Simulation summary

According to r2SCAN meta-GGA, hexagonal ZrO has a computed band gap of 0.00 eV.

According to AM05, Ta₆RhSb [P4̄m2, #115] has a density of states within about 0.4 eV of the Fermi level of 0.763 states/eV per atom.

According to HSE06 hybrid DFT, a (112̄0)-oriented surface of YAuSi [P6̄m2, #187] (8.5 Å film) has a density of states within about 0.2 eV of the Fermi level of 0.341 states/eV per atom.

At the r2SCAN+rVV10 level, barium-site strontium in Ba₂OsInO₆ [Fm3̄m, #225] (1 in 8) (remark: not the ground state) shows a substitution energy of 0.24 eV.

According to r2SCAN meta-GGA, sulfur-site selenium (site 1 of 6) in Na₂In₂SiS₆ [Cc, #9] (1 in 24) has a computed widest gap near the Fermi level of 2.846 eV and a computed gap between filled and empty levels of 2.846 eV. Measurements on undoped Na2In2SiS6 (monoclinic, Cc) find a band gap of 3.27 eV.

At the DFT (PBEsol) level, a neutral interstitial nitrogen atom in WRh₃ [C2/m, #12] (32-atom cell) shows a density of states within about 0.4 eV of the Fermi level of 0.758 states/eV per atom.

According to r2SCAN meta-GGA, Fe₃Se₄ [R3̄, #148] has a density of states within about 0.4 eV of the Fermi level of 0.611 states/eV per atom, a spin polarisation near the Fermi level of -13.25 % and a largest spin moment on one atom of 2.686 μB. Experimentally, Fe3Se4 (monoclinic Cr3S4 type, C2/m) has an ordered moment of 2.89 μB (powder, for Fe, 4.2 K, neutron diffraction).

At the HSE06 hybrid DFT level, yttrium-site lanthanum in YAlGe [I4/mmm, #139] (1 in 10) shows a density of states within about 0.4 eV of the Fermi level of 0.363 states/eV per atom.

At the r2SCAN meta-GGA level, calcium-site hafnium (site 2 of 3) in ordered Sr₀.₃₇₅Ca₀.₆₂₅ [Cmmm, #65] (1 in 20) shows a lattice constant a of 11.52 Å, a lattice constant b of 11.56 Å, a lattice constant c of 5.588 Å, a mean distance from the doped site to its 12 nearest neighbours of 3.876 Å and a change in volume per atom of -2.901 %.

According to DFT (PBEsol), Sc6GeTe5 [C2/m] has a density of states within about 0.4 eV of the Fermi level of 0.556 states/eV per atom, a shear modulus (Hill average) of 37.18 GPa, a Young's modulus (Hill average) of 94.55 GPa, a highest zone-centre vibration of the computed cell of 258.7 cm⁻¹, a Poisson's ratio (Hill average) of 0.271 and a longitudinal speed of sound in a polycrystal of 4.564 km/s.

At the r2SCAN+rVV10 level, a 2D form of 4H-PbI₂ (1 layer) shows an ionization energy of 6.65 eV.

According to r2SCAN+SOC, SrAuP [P6̄m2, #187] (remark: doubtful: it includes the strain energy of another functional's geometry) has a formation energy of -1.06 eV/atom.

According to DFT (PBEsol), orthorhombic MgSnN₂ has a computed smallest direct gap of 1.117 eV. As measured, MgSnN2 (alloy, Fm-3m) has a band gap of 2.3 eV.

According to r2SCAN+rVV10, chromium-site nickel in CrSbSe₃ [Pnma, #62] (1 in 8) has a computed gap between filled and empty levels of 0.030 eV.

According to vdW-DF2, ordered Ta₀.₅Nb₀.₅Mo₆ [R3̄, #148] (remark: doubtful: it includes the strain energy of another functional's geometry) has an energy of mixing from NbMo6 and TaMo6 in the R-3 structure of -0.365 meV/atom.

According to DFT (PBEsol), Ti₂Cr₂C₃ [C2/m, #12] has a density of states within about 0.2 eV of the Fermi level of 0.660 states/eV per atom, a shear modulus (Hill average) of 135.2 GPa, a Young's modulus (Hill average) of 337.6 GPa, a Poisson's ratio (Hill average) of 0.249, a longitudinal speed of sound in a polycrystal of 8.576 km/s and a transverse speed of sound in a polycrystal of 4.959 km/s.